Calculated properties

Crystal; Space group; Functional; Remark; Volume [Å3/atom]; experimental value
tetragonal BeCN2; #119; PET-MAD-S 1.6 (machine-learned potential); -; 9.5; -
monoclinic ZrTiNi4Te6; #6; rev-vdW-DF2; -; 23.0; -
tetragonal Mg3Au4Zn; #123; PBEsol; -; 16.8; -
orthorhombic tantalum arsenide (TaAs); #62; PBEsol; -; 17.4; -
orthorhombic BeCd3Te2Se2; #35; LDA; -; 26.6; -
monoclinic ZnPI; #11; MACE-MPA-0+D3(BJ) (machine-learned potential); -; 26.5; -
monoclinic Y6BSe3S2; #12; PBEsol; -; 21.5; -
monoclinic aluminum niobate; -; HSE06; -; 11.7; -
trigonal SnNi2Se3; #164; r2SCAN; -; 19.1; -
trigonal YbZn2As2; #164; r2SCAN; -; 20.4; -
rhombohedral ScInSe2; #166; PBEsol; -; 24.2; -
orthorhombic Sr4Al2InPbBi8; #25; MACE-MPA-0 (machine-learned potential); -; 31.3; -
MgYPd5P2; P4/mmm; r2SCAN; -; 15.8; -
Ni4Cu4AlIn5; Amm2; r2SCAN; -; 14.6; -
BaSrZn2SiSn; P3m1; MACE-MPA-0 (machine-learned potential); -; 28.2; -
orthorhombic LiCdTi2Al2Ga2; #42; PBEsol; -; 15.7; -
hexagonal TiNbGe; #189; r2SCAN; -; 16.4; -
Hg2Al7InSb8Te2; Pm; N12; -; 30.4; -
TaNb2Mn3; P4/mmm; PBEsol; -; 13.9; -
tetragonal Ti3Ag4; #139; MACE-MPA-0 (machine-learned potential); doubtful: it relaxed to a cell whose proportions differ from the given one's by over 8%; 17.4; -
Ca2NiWO6; P21/c; PBEsol; -; 11.2; volume 11.50 Å³/atom (diffraction)
monoclinic MgZnGeO4; #8; r2SCAN; -; 11.9; -
monoclinic CoCu3Sn6; #14; PBEsol; -; 19.5; -
tetragonal Nb4VGa3; #140; SevenNet-0 (machine-learned potential); -; 16.6; -